- zircon-type LuPO4 in I41/amd: PBEsol ΔSCF, scaled to measurement estimated position of the lowest-energy 4f–5d absorption of trivalent cerium 3.84 eV
- Li₃PdCu₃ in P6₃/m: r²SCAN formation energy -0.12 eV atom⁻¹
- Ag2MgSnTe4 in I-42m: r²SCAN mean atomic volume 33.6 Å3/atom
- CsAlSe₂ in C2/c, (110) facet: r2SCAN+rVV10 specific surface energy 0.21 J/m^2